Task: estimate the r²SCAN result for GaSiP [No. 160].
Answer: elastic stiffness constant C13 35.18 GPa, elastic stiffness constant C33 205.8 GPa, elastic stiffness constant C44 51.42 GPa, Hill-averaged Poisson ratio 0.222, empirical-model Hv 9.205 GPa and longitudinal wave velocity of the polycrystalline aggregate 6.954 km/s

Task: estimate the SevenNet-l3i5 (machine-learned potential) result for bismuth nickel oxide [No. 221].
Answer: atomic volume 11.0 Å^3/atom

Q: What does vdW-DF-cx give for ScTiRh₂ [No. 123]?
A: The near-Fermi-level density of states (DOS, window half-width ≈ 0.2 eV) is 0.720 states/eV per atom and the average Fermi velocity is 3.417 10⁵ m/s.

Q: What does PBEsol give for CaMgGe [P-62m] (remark: without LO-TO splitting)?
A: The highest phonon wavenumber at q = 0 (without LO–TO splitting) is 286 cm^-1.

Q: What does rVV10 give for CoRu₂Sb [No. 225] (+1% biaxial strain in the (111) plane)?
A: The orbital magnetic moment of the most magnetic element is 0.138 Bohr magnetons, the ΔE vs. the undeformed cell is 3.217 meV/atom and the average of the two in-plane principal stresses (tension taken as positive) is 3.351 GPa.

Task: estimate the r²SCAN result for In₂CoNiSn₂ [No. 160] (+1.6% biaxial strain in the (11-20) plane, other dimensions held).
Answer: mean distance to the closest neighbouring atom 2.679 angstrom, shortest center-to-vertex distance in the Ni coordination polyhedron 2.691 angstrom and longest Ni bond length in the first coordination shell 2.737 angstrom

Task: estimate the PBEsol result for Zr₃Ti₃Sn₂Ge [No. 189] (remark: without LO-TO splitting).
Answer: highest phonon wavenumber at q = 0 (without LO–TO splitting) 302 cm^-1

Task: estimate the HSE06 result for copper(II) sulphide [No. 216].
Answer: near-Fermi-level density of states (DOS, window half-width ≈ 0.2 eV) 0.663 states/eV per atom and average Fermi velocity 6.098 10⁵ m/s

Experiment gives O2 (solid) a bulk modulus of 3.6 GPa (7 K).
Task: estimate the r2SCAN+D3(BJ) result for O [Cmcm] (started as P-1).
Answer: bulk modulus K 16 GPa

Q: What does HSE06 give for Ti₆CoPd [No. 139]?
A: The frequency of the lowest Γ-point optical mode (negative values denote imaginary frequencies) is 125.7 cm^-1.

Q: What does r²SCAN give for Ba₂IrPtSe₆ [No. 225] (at 6 GPa)?
A: The a-axis length is 9.863 angstrom, the volumetric mass density is 7.862 g/cm³, the mean distance to the closest neighbouring atom is 2.666 angstrom, the shortest center-to-vertex distance in the Pt coordination polyhedron is 2.473 angstrom, the longest Pt bond length in the first coordination shell is 2.473 angstrom and the relative volume change is -6.789 %.

Q: What does HSE06 give for Mg₇S₂Se₂Te₃ [No. 160] (-2.25% biaxial strain in the (11-20) plane)?
A: The computed lowest direct bandgap is 2.326 eV, the ΔE vs. the undeformed cell is 6.804 meV/atom and the average of the two in-plane principal stresses (tension taken as positive) is -1.688 GPa.

Experimentally, VRh (P4/mmm) has a volume of 13.58 Å³/atom (diffraction).
Task: estimate the LDA result for L10 VRh.
Answer: atomic volume 12.9 Å^3/atom

As measured, K2CN2 (C2/m) has a = 5.788, b = 5.703, c = 5.786 Å (powder X-ray diffraction, on the paper's own axes).
Q: What does HSE06 give for dipotassium cyanamide [No. 12]?
A: The a-axis length is 5.793 angstrom, the unit-cell edge length b is 5.734 angstrom, the cell parameter along the c axis is 5.828 angstrom, the volumetric mass density is 2.148 g/cm³, the mean distance to the closest neighbouring atom is 1.853 angstrom and the conventional unit cell angle β is 109.2 degrees.

Task: estimate the PET-OMAD-S (machine-learned potential) result for PtSbSe [No. 198].
Answer: polycrystalline shear modulus in the Voigt-Reuss-Hill approximation 33.96 GPa, Young's modulus (Voigt–Reuss–Hill average) 91.74 GPa, elastic stiffness constant C11 154.3 GPa, elastic stiffness constant C12 76.30 GPa, elastic stiffness constant C44 30.96 GPa and Hill-averaged Poisson ratio 0.350

Measurements on unstrained TaCo3 (Pm-3m) find a volume of 12.36 Å³/atom (diffraction).
Task: estimate the rMS-RPBEl result for gamma′-TaCo₃ (-1.5% uniaxial strain along [111]).
Answer: atomic volume 11.6 Å^3/atom

Task: estimate the r²SCAN result for V₆GeGa [No. 200] (at 6 GPa).
Answer: net magnetization 0.28 μ_B/atom

Task: estimate the N12 result for Ge₃STe₂ [No. 8] (remark: doubtful).
Answer: orientationally averaged effective hole mass (harmonic average) 0.263 mₑ

Q: What does PBEsol give for MgCu₂SiSSe₃ [No. 8]?
A: The m_e* is 0.14 mₑ.

Task: estimate the r²SCAN result for metallic silver [No. 139].
Answer: near-Fermi-level density of states (DOS, window half-width ≈ 0.2 eV) 0.264 states/eV per atom and average Fermi velocity 14.68 10⁵ m/s

Task: estimate the HSE06 result for LuAu₂ [No. 191] (+3.6% uniaxial strain along [0001]).
Answer: computed energy gap 0.00 eV

Task: estimate the PBEsol result for NiAl₄ [No. 152].
Answer: near-Fermi-level density of states (DOS, window half-width ≈ 0.4 eV) 0.359 states/eV per atom

Task: estimate the LDA+SOC result for TiAuAl [No. 194] (+0.75% biaxial strain in the (10-10) plane).
Answer: near-Fermi-level density of states (DOS, window half-width ≈ 0.2 eV) 0.957 states/eV per atom

Q: What does PBEsol give for MoCr₃Al₂C₂ [No. 156] (remark: without LO-TO splitting)?
A: The highest phonon wavenumber at q = 0 (without LO–TO splitting) is 697 cm^-1.

Task: estimate the HSE06 result for Co₂InAg₃Ru₄ [No. 38].
Answer: computed energy gap 0.00 eV

As measured, C16H22O8 (P-1) at ambient pressure has a volume of 9.77 Å³/atom (293 K, diffraction).
Q: What does r2SCAN+D3(BJ) give for C₁₆H₂₂O₈ [No. 2] (at 1 GPa)?
A: The atomic volume is 8.5 Å^3/atom.

Task: estimate the PET-OMat-S (machine-learned potential) result for ordered Hg₀.₂Zn₀.₈S₀.₂Se₀.₈ [No. 119].
Answer: polycrystalline shear modulus in the Voigt-Reuss-Hill approximation 24.49 GPa, Young's modulus (Voigt–Reuss–Hill average) 63.92 GPa, elastic stiffness constant C11 92.03 GPa, elastic stiffness constant C12 25.85 GPa, elastic stiffness constant C13 44.93 GPa and elastic stiffness constant C33 75.92 GPa

Q: What does PBEsol give for MgLaYAl [No. 215]?
A: The atomic volume is 26.2 Å^3/atom.

Task: estimate the vdW-DF-cx result for zinc molybdenum oxide [No. 88].
Answer: elastic stiffness constant C44 15.55 GPa

Task: estimate the PBEsol result for Ba₂Au₂STeF₂ [No. 99].
Answer: atomic volume 22.0 Å^3/atom

Q: What does r²SCAN give for Ca₂LaInS₄ [No. 74] (Imma order with 62% unlike pairs)?
A: The atomic volume is 25.5 Å^3/atom.

Q: What does evGW0@r2SCAN give for AgCdPS₄ [No. 82] (on the lattice of NaCdPS4)?
A: The computed lowest direct bandgap is 3.546 eV.